First-principles data

When YGeI [P$\bar{3}$m1, trigonal] (compare: mixture) is calculated with PBE against the same mixture, the energy in PBE above the mixture of its competing phases is 59 meV per atom.

When monoclinic copper germanium sulphide is calculated with DFT-HSE06, the calculated band gap is 1.2 eV. In the lab, it shows a band gap of 1.59 eV (exciton photoluminescence).

When FeTiS [F$\bar{4}$3m, cubic] is calculated with DFT-HSE06, the electronic permittivity is 16.82, the lowest optical vibration at Γ is 313 cm⁻¹, the highest vibration at Γ, with the longitudinal shift is 438 cm⁻¹, the mean Born charge of Fe is -6.24 e and the largest principal refractive index is 4.10.

We ran DFT-HSE06 on Rb2GaCl7 [P21/m] and found that its volume is 34 Å³/atom.

We ran DFT-r2SCAN on RuBe2 [P-62m] and found that its formation energy is 0.0 eV/atom.

We ran DFT-HSE06 on Hg2CdP2 [I212121] and found that its magnetic moment is 0.0 μB/atom.

When MgAl$_2$ [I4$_1$/amd, tetragonal] is calculated with DFT-r2SCAN, the share of sunlight that a flat surface absorbs is 13 %, the plasmonic quality −ε1/ε2 at 633 nm is 1.43, the reflectance at 633 nm is 85 % and the transmittance of daylight through a film 10 nm thick is 10 %.

When calcium silicon nitride [I$\bar{4}$2d, tetragonal] is calculated with DFT-PBEsol, the formation energy is -1.4 eV/atom.

We ran DFT-r2SCAN on BaNiN [P4$_2$/mmc, tetragonal] and found that its largest atomic moment is 0.42 μB, its magnetisation is 0.00 T, its size of the spin polarisation at Fermi level is 0.0 % and its lead of parallel spins over the best other order is -11 meV per magnetic atom.

When ZnAl [P4/nmm, tetragonal] is calculated with DFT-r2SCAN, the formation energy is 0.0 eV/atom.

We ran DFT-r2SCAN on KAgSe [P4/nmm, tetragonal] and found that its volume is 26 Å³/atom. In the lab, it shows a volume of 25.84 Å³/atom (diffraction).

We ran r2SCAN+rVV10 on Tl$_2$Mo$_3$Te$_3$ [Cmcm, orthorhombic] and found that its formation energy is -0.2 eV/atom.

We ran r2SCAN, for the best-conducting or the mean polarisation on Zr$_3$In$_2$Pb$_3$C$_2$ [R$\bar{3}$m, rhombohedral] and found that its energy of the lowest plasmon for the best-conducting or the mean polarisation is 13.62 eV.

We ran PBEsol with the coupling to phonons on Ti$_2$MoHg [Fm$\bar{3}$m, cubic] and found that its Sommerfeld coefficient γ is 10.92 mJ/(mol K²).

When LiB [P63/mmc] is calculated with r2SCAN, harmonic, the lowest optical phonon at Γ (negative if imaginary) by r2SCAN is 101 cm⁻¹, the highest phonon at Γ without the LO shift by r2SCAN is 1397 cm⁻¹, the lowest phonon among the waves that double the cell (negative if imaginary) by r2SCAN is 61 cm⁻¹, the most imaginary phonon (negative, or 0 if there is none) by r2SCAN is 0 cm⁻¹, the top of the phonon spectrum by r2SCAN is 1442 cm⁻¹ and the mean phonon frequency by r2SCAN is 460 cm⁻¹.

We ran r2SCAN+rVV10 on Tl$_2$(IO$_3$)$_3$ [P$\bar{1}$, triclinic] and found that its magnetic moment is 0.0 μB/atom.

We ran DFT-r2SCAN on CsLi$_4$BrCl$_4$ [Amm2, orthorhombic] and found that its volume is 24 Å³/atom.

When KBaCoH6 [F-43m] is calculated with r2SCAN, for one domain at 0 K, the size of the longitudinal piezoelectric coefficient d along c is 0.0 pC/N.

When gallium(III) fluoride [R$\bar{3}$c, rhombohedral] (temperature: 300) is calculated with Boltzmann equation in PET-MAD, on a structure that the potential relaxed and DFT didn't, the mean lattice thermal conductivity at 300 K by the Boltzmann equation in a learned potential is 10.88 W/(m K), the lattice thermal conductivity in its best direction at 300 K by the Boltzmann equation in a learned potential is 14.35 W/(m K), the lattice thermal conductivity in its worst direction at 300 K by the Boltzmann equation in a learned potential is 9.14 W/(m K), the ratio of the best direction's lattice thermal conductivity to the worst's at 300 K by the Boltzmann equation in a learned potential is 1.57, the mean lattice thermal conductivity with one isotope of each element at 300 K by the Boltzmann equation in a learned potential is 10.91 W/(m K) and the mean width of the phonons, as a share of their frequency, at 300 K by the Boltzmann equation in a learned potential is 2.0 %.

We ran DFT-r2SCAN on Tl$_2$CuIn$_3$S$_6$ [R3m, rhombohedral] and found that its static dielectric constant is 38.

We ran DFT-r2SCAN on In$_2$NbO$_5$ [Pnma, orthorhombic] (remark: the magnetic order is undecided) and found that its magnetic moment is 0.1 μB/atom.

We ran PBEsol, quasi-harmonic to first order on LaCu$_6$P$_2$ [P4/mmm, tetragonal] and found that its mean linear thermal expansion at 300 K by PBEsol is 14.7 10⁻⁶/K, its mean linear thermal expansion from 300 to 1000 K by PBEsol is 15.5 10⁻⁶/K, its mean Grüneisen parameter at 300 K by PBEsol is 1.85 and its thermal pressure coefficient at 300 K by PBEsol is 5.09 MPa/K.

When LuAlCO [R$\bar{3}$m, rhombohedral] is calculated with DFT-r2SCAN, the density is 7.52 g/cm³ and the cohesive energy is 6.48 eV/atom.

We ran a calculation of effective masses (r2SCAN on HSE06+D3's structure, without spin-orbit coupling) on Sc3AsSe2Cl2 [Immm] and found that its hole mass in the lightest direction is 0.19 mₑ, its hole mass in the heaviest direction is 21.42 mₑ, its holes' distance to the next band at their edge is 0.41 eV, its electrons' least distance to the next band, among the states near their edge is 0.17 eV, its holes' least distance to the next band, among the states near their edge is 0.33 eV and its mean mass of the heavier carrier in r2SCAN is 0.72 mₑ.